ZrCaGeO5 (space group C2/c) by HSE06+BSE → refractive index n at 589 nm with electron-hole interaction 2.002
ordered Sc2Hf0.5Ti0.5Ir3 (space group C2/m), ε_biax = -0.5% in the (100) plane by PET-OMat-S (machine-learned potential) → mean atomic volume 16.7 Å3/atom
Fr3At2IBr3Cl3 (space group Cm) by DFT-PBEsol → lowest optical-branch frequency at the BZ center (negative for an imaginary mode) 24.35 cm^-1, relative permittivity εr (electronic contribution, averaged over directions) 3.852, long-wavelength refractive index n∞ averaged over polarisation directions 1.963
chalcopyrite CuGaSe2 (space group I-42d), at 2 GPa by DFT-PBEsol → bulk modulus B 80 GPa; vs measured: CuGaSe2 (chalcopyrite, I-42d) at ambient pressure: bulk modulus = 71 GPa
BaSiF6 (barium hexafluorosilicate) (space group R-3m), uniaxial strain ∥ [0001]: +3%, transverse dimensions constant by HISS → calculated band gap Eg 11.16 eV
Tl2AsF5 (space group I4mm) by DFT-r2SCAN → ΔEf -2.06 eV/atom
Zr5Cr (space group Cmmm) by DFT-PBEsol (remark: doubtful: it relaxed to a cell whose proportions differ from the given one's by over 8%) → lowest optical-branch frequency at the BZ center (negative for an imaginary mode) -127.9 cm^-1
Ru3Ge2 (space group P-3m1) by DFT-r2SCAN → out-of-plane (c-axis) ρλ product 7.538 10⁻¹⁶ Ω m²
In7Pb2 (space group P-31m) by PET-OMAD-S (machine-learned potential) → ΔEf 0.01 eV/atom
Ta (tantalum) (space group Im-3m), uniaxial strain ∥ [001]: +2%, transverse dimensions constant by BEEF-vdW → N(E) within ~0.2 eV of EF 1.416 states/eV per atom, average vF 5.582 10⁵ m/s, direction-averaged Drude plasma frequency 8.395 eV, ωp (basal plane) 8.469 eV, Drude plasma energy ħω_p along the c axis 8.245 eV, product of resistivity and electron mean free path, averaged over directions 4.445 10⁻¹⁶ Ω m²; vs measured: unstrained Ta (Im-3m): plasma energy = 7.2 eV (295 K, Drude fit), plasma energy = 6.2 eV
ordered Mg0.5Hg0.5O (space group R-3m) by HSEsol → mean atomic volume 13.1 Å3/atom
PbGeTe4 (space group I422), -0.5% biaxial strain in the (001) plane by MACE-MPA-0 (machine-learned potential) (remark: without LO-TO splitting) → highest optical phonon frequency at Γ 142 cm^-1
La2MgSiO6 (space group I4/m), ε_biax = +1.2% in the (001) plane by DFT (LDA) → calculated band gap Eg 3.54 eV
AgYLaSr (space group P4mm), using the CaLaYAg cell parameters by WC → N(E) within ~0.2 eV of EF 1.030 states/eV per atom
AuGeTaO5 (space group C2/c) by DFT-r2SCAN → lowest optical-branch frequency at the BZ center (negative for an imaginary mode) -127.8 cm^-1, relative permittivity εr (electronic contribution, averaged over directions) 4.656, long-wavelength refractive index n∞ averaged over polarisation directions 2.158
ZrBaTe3 (space group Cmmm) by rev-vdW-DF2 → N(E) within ~0.2 eV of EF 0.149 states/eV per atom